Computed values

MACE-MPA-0 (machine-learned potential) predicts that SnHfGe2O8 (Cm) has a volume of 12.5 Å^3/atom.
GGA-PBEsol predicts that ZrSc2BaO6 (I-42m) has a volume of 12.8 Å^3/atom.
AM05 gives rock-salt LaO (Fm-3m) an electronic density of states near the Fermi level (within about 0.2 eV) of 0.489 states/eV per atom, an average electron speed at the Fermi level of 7.161 10⁵ m/s, a VRH shear modulus G of 69.70 GPa, an E_Hill of 178.8 GPa, an elastic modulus C11 of 274.2 GPa and an elastic modulus C12 of 68.49 GPa.
GGA-PBE gives α-cobaltous sulfate (+1.2% equibiaxial strain in (100)) a net spin moment of 0.50 μB per atom.
PET-OMAD-S (machine-learned potential) predicts that NaCl-type gallium mononitride has a volume of 9.4 Å^3/atom. In the lab, GaN (P63mc) shows a volume of 11.52 Å³/atom (diffraction).
LDA gives a nanosheet of ordered Hf0.5Ti0.5S3 (+2% in-plane biaxial strain) an average electron effective mass of 0.57 mₑ.
GGA-PBE gives filled skutterudite Ru4LaP12 (-1% equibiaxial strain in (001)) a computed energy gap of 0.00 eV. When unstrained Ru4LaP12 (filled skutterudite, Im-3) is measured, the band gap is 0 eV (a metal, no gap).
GGA-PBE gives LiAuO (I4/mmm) (on the lattice of LiAgO) an average nearest-neighbor distance of 1.984 Å and a mean distance between the gold site and the 2 closest atoms of 2.088 Å.
GGA-PBEsol predicts that Au4InP (F-43m) (on the lattice of Au4InAs) has an average nearest-neighbor distance of 2.901 Å and a mean distance between the phosphorus site and the 16 closest atoms of 3.253 Å.
GGA-PBEsol predicts that HfNbC2 (P4/mmm) has an electronic density of states near the Fermi level (within about 0.2 eV) of 0.297 states/eV per atom, an average electron speed at the Fermi level of 7.045 10⁵ m/s, a VRH shear modulus G of 213.4 GPa, an E_Hill of 513.5 GPa, an elastic modulus C11 of 554.3 GPa and an elastic modulus C12 of 191.5 GPa.
optB86b-vdW gives ordered Ge1.5Si1.5N4 (Cc) a computed minimum direct energy gap of 3.185 eV.
PBE+U gives MnCs6Ge2O8 (P-1) a net spin moment of 0.29 μB per atom.
PET-OMat-S (machine-learned potential) gives hexagonal ferrous telluride (P63/mmc) a volume of 19.1 Å^3/atom. In the lab, it shows a volume of 17.67 Å³/atom (diffraction).
LDA predicts that CdI2-type platinum(IV) selenide (-2.4% [1-100] uniaxial strain) has a volume of 20.0 Å^3/atom. In experiments on unstrained PtSe2 (P-3m1), the volume is 20.18 Å³/atom (diffraction).
GGA-PBEsol gives B8N7P (Pm) a unit cell dimension a of 4.591 Å, a unit-cell edge length b of 2.634 Å, a lattice constant c of 8.794 Å, a mass density of 3.418 g cm⁻³, an average nearest-neighbor distance of 1.581 Å and a conventional-cell β of 100.1 deg.
PBE+U gives VLiTe3O12 (P2) a volume of 12.6 Å^3/atom.
PET-OMat-S (machine-learned potential) predicts that vacancy-ordered double perovskite cesium chlorostannate has an E_f of -1.72 eV per atom.
GGA-PBEsol gives Co7Ir3 (P3m1) (under 10 GPa) (remark: doubtful: the cell isn't fully relaxed) an electronic density of states near the Fermi level (within about 0.2 eV) of 1.081 states/eV per atom, a degree of spin polarisation around EF of -15.12 % and a largest atomic spin magnetic moment of 1.721 Bohr magnetons.
r²SCAN predicts that Ga3P2Sb (P3m1) (at the lattice parameters of In3P2Sb) has an average nearest-neighbor distance of 2.567 Å and a mean distance between the gallium site and the 4 closest atoms of 2.655 Å.
PBE+D3 predicts that Mg2CuAg (P4/mmm) has an electronic density of states near the Fermi level (within about 0.2 eV) of 0.286 states/eV per atom and an average electron speed at the Fermi level of 11.57 10⁵ m/s.
PET-MAD-S 1.6 (machine-learned potential) gives beta-Pd3Mg an E_f of -0.48 eV per atom.
PET-OMat-S (machine-learned potential) predicts that WAlN2 (Imm2) has a bulk elastic modulus of 271 GPa.
GGA-PBEsol predicts that beta-scandium has a volume of 23.6 Å^3/atom. When Sc (P63/mmc) is measured, the volume is 24.81 Å³/atom (diffraction).
GGA-PBEsol predicts that rock-salt cadmium(II) telluride (Fm-3m) has a volume of 26.8 Å^3/atom. Measurements on CdTe (F-43m) find a volume of 34.01 Å³/atom (diffraction).